DFT results

Neutral antisite P on the Ga sublattice (next to 4 As) in In3Ga2P2As3 (#160) (30-atom cell, from the pure elements) was studied in PBEsol+D3(BJ) (remark: doubtful: it includes the strain energy of another functional's geometry), where its defect formation energy equals 2.35 eV.
A Sb-for-Se substitution in a sheet of Sn2PtS4Se2 (1 in 6) was studied in HSE06 (remark: doubtful), where its total spin moment m_s of the cell equals 1 μB.
Within PBE+D3(BJ), 4H-stannic sulfide is found to have a V/N of 22.5 Å³/atom.
Ti2NbN3 (#71) was studied in PBEsol, where its lattice constant a equals 3.007 Å, its cell parameter along the b axis equals 4.270 Å, its length of lattice vector c equals 9.077 Å, its volumetric mass density equals 6.574 g/cm^3, its mean nearest-neighbour distance equals 2.106 Å and its shortest interatomic distance equals 2.095 Å.
Within PBEsol, a (101)-oriented surface of Sm2O2Te (#139) (7.5 Å film) is found to have a magnetic moment of 2.02 Bohr magnetons per atom.
Within PBE0@PBE, a (001)-oriented film of yttrium(III) nitride (YN) (about 15 Å thick) is found to have an E_vac − E_CBM of 2.44 eV.
Within PBE, MoW2Fe3Ge2 (#47) is found to have a ΔE_f of 0.15 eV atom⁻¹.
When bulk YTaO4 (C2/c) is measured, the band gap is 5.0 eV (transmittance). A (010)-oriented surface of M'-yttrium orthotantalate (16.3 Å film) was studied in HSE06@PBE, where its calculated minimum vertical band gap equals 6.185 eV.
Within BLYP, a Sn-for-Al substitution in aluminium orthophosphate (AlPO4) (#82) (1 in 5) is found to have a total spin moment m_s of the cell of 1 μB and a maximum local spin moment of 0.352 μB.
A Pb-for-Ga substitution (9-fold site) in Ti5Ga4 (#193) (1 in 16) was studied in r²SCAN, where its substitutional energy equals 0.71 eV.
A Be-for-P substitution in a sheet of MnPTe3 (1 in 6) was studied in MACE-MPA-0 (machine-learned potential), where its substitutional energy equals -0.96 eV.
Within HSE06, a 2D sheet of SnSiS2Se2 (#6) (2 layers) (remark: doubtful) is found to have an E_vac − E_CBM of 5.25 eV.